Calculated properties

Cs2MgH4 (space group I4/mmm) by SevenNet-0 (machine-learned potential) → volume 20 Å³/atom; vs experiment: Cs2MgH4 (Pnma): volume 23.59 Å³/atom (diffraction)
PbCd2SeTe2 (space group Cm) by HSE06 hybrid DFT → calculated smallest direct gap 2.057 eV
MgZn7S6Se2 (space group P3m1) by GGA-PBEsol (remark: without LO-TO splitting) → top optical phonon 395 cm-1
Hf5Te (space group C2/m) by r2SCAN+D3(BJ)-ATM → calculated band gap 0.0 eV
Lu2Ti2O7 (space group C2/m) by r2SCAN meta-GGA → lattice constant a 6.603 Å, lattice constant b 9.220 Å, lattice constant c 5.218 Å, density 5.937 g/cm³, mean distance to the nearest neighbour 1.893 Å, β of the conventional cell 100.9 °; vs experiment: Lu2Ti2O7 (Fd-3m): density 7290 kg/m³
ZrPd2Mg (space group Fm-3m) by MS-B86bl → energy of formation -0.7 eV/atom
rock-salt CdS (space group Fm-3m), +4.5% uniaxial strain along [001] by PET-OMAD-S (machine-learned potential) → lowest optical phonon at the zone centre (negative if imaginary) -30.70 cm⁻¹
ZrPt2S2Te4 (space group P3m1), at 0.5 GPa by M06-SX → calculated band gap 0.0 eV